* MnCoS2 in R-3m, rhombohedral, +2% uniaxial deformation along [0001], cell otherwise fixed: LDA density of states within about 0.2 eV of the Fermi level 0.794 states/eV per atom, mean Fermi velocity 2.828 10⁵ m/s, spin polarisation near the Fermi level -48.31 %, largest spin moment on one atom 3.715 μB
* ScInN2 in R-3m, rhombohedral: HSE06 calculated smallest direct gap 3.454 eV
* Sr2HfMnO6 in P4/mmm, tetragonal, uniaxially strained by -2% along [001]: PBE (remark: not the ground state) largest spin moment on one atom 2.724 μB, energy relative to the unstrained cell 5.186 meV/atom, uniaxial stress, positive in tension -6.536 GPa
* GaSbTe3, sheet: PBEsol density of states within about 0.2 eV of the Fermi level 0.412 states/eV per atom
* ThCr2Si2-type BaNi2As2, at a pressure of 4 GPa: MACE-MPA-0 (machine-learned potential) volume 19 Å³ per atom
* MoGa4 in Immm, orthorhombic: AM05 (remark: doubtful) density of states within about 0.2 eV of the Fermi level 0.257 states/eV per atom
* HfSi in F-43m, cubic: PET-OMat-S (machine-learned potential) formation energy 0.5 eV per atom [experiment: HfSi (Pnma): formation enthalpy = -142 kJ/mol (298 K)]
* Cd3BeSe3Te in P3m1, trigonal: r2SCAN lowest optical phonon at the zone centre (negative if imaginary) 27.76 cm⁻¹
* AuCu2 in P-3m1, trigonal, uniaxially strained by -1% along [0001]: LDA volume 13 Å³ per atom
* In2GaAlSe6 in P-6m2: PBE formation energy -0.5 eV per atom
* Ba2LaNbO6 in C2/m: PBEsol0 calculated smallest direct gap 5.419 eV
* Ga2TeSe in P4/mbm: PBEsol (remark: doubtful: it includes the strain energy of another functional's geometry) formation energy -0.3 eV per atom
* Sr2TiNbO6 in P4/mmm, +1.6% biaxial strain in the (100) plane, other dimensions held: WC density of states within about 0.2 eV of the Fermi level 0.207 states/eV per atom
* Pt7Si4 in Imm2, orthorhombic, biaxial ε∥ = -0.5%, (100) plane: WC density of states within about 0.4 eV of the Fermi level 0.319 states/eV per atom
* WMoCu3Al3 in Pmm2, orthorhombic, uniaxially strained by -1.6% along [100]: PBE density of states within about 0.2 eV of the Fermi level 0.523 states/eV per atom, energy relative to the unstrained cell 0.950 meV/atom, uniaxial stress, positive in tension -1.287 GPa
* BaCaSb4 in Pm, monoclinic, biaxial ε∥ = -0.8%, (001) plane: r2SCAN density of states within about 0.2 eV of the Fermi level 0.174 states/eV per atom
* H2NiO2 in P-3m1, at 0.5 GPa: r²SCAN+rVV10 largest spin moment on one atom 1.686 μB [experiment: H2NiO2 (beta, brucite type, P-3m1) at ambient pressure: ordered moment = 2 μB (powder, for Ni, neutron diffraction)]
* Rb2CuBiCl6 in P4/mmm, tetragonal: SCAN (remark: doubtful) density of states within about 0.2 eV of the Fermi level 0.176 states/eV per atom
* Sn4S3Se in Cmmm, orthorhombic, (001)-plane biaxial strain: +2.25%, cell clamped out of plane: PBEsol calculated band gap 0.0 eV [experiment: SnS0.75Se0.25 (alloy, orthorhombic, Pnma): smallest direct gap = 1.2 eV (film, UV-Vis transmission)]
* Li4CuF5 in I4/mmm, tetragonal: PBEsol elastic constant C33 59.68 GPa, elastic constant C44 20.56 GPa
* MgSnZn2O4 in P-42m, tetragonal, at a pressure of 8 GPa: PBE volume 13 Å³ per atom
* SnGeO3 in C2/m: PBE0@PBE calculated band gap 1.9 eV
* TaSSe in R3m, rhombohedral: PBE+D3(BJ) volume 20 Å³ per atom
* In2Al2PSb3 in R3m, rhombohedral, using the In2Al2AsSb3 cell parameters: PBE density of states within about 0.2 eV of the Fermi level 0.060 states/eV per atom
* YRu2Si2 in I4/mmm, tetragonal: PBE density of states within about 0.2 eV of the Fermi level 0.512 states/eV per atom
* Mn2PCl in P-6m2, hexagonal: PBE+rVV10L net magnetic moment 0.0 μB per atom
* TiSi in Cmmm, orthorhombic: PBEsol volume 14 Å³ per atom
* Sc2Au2O3Se3 in C2, monoclinic, uniaxially strained by +0.5% along [100]: PET-OMAD-S+D3(BJ) (machine-learned potential) energy relative to the unstrained cell 0.208 meV/atom, uniaxial stress, positive in tension 0.804 GPa
* NbW in Cmmm, orthorhombic, at a pressure of 6 GPa: revPBE density of states within about 0.2 eV of the Fermi level 0.636 states/eV per atom
* cubic perovskite PbSnO3: LDA (VWN) mean electron effective mass 0.24 electron masses
* 2H-ScCuO2, biaxial ε∥ = +2.4%, (10-10) plane: PBE (remark: without LO-TO splitting) highest zone-center phonon frequency 661 cm⁻¹
* ZrSe2 in Fm-3m: PW91 mean Fermi velocity 3.333 10⁵ m/s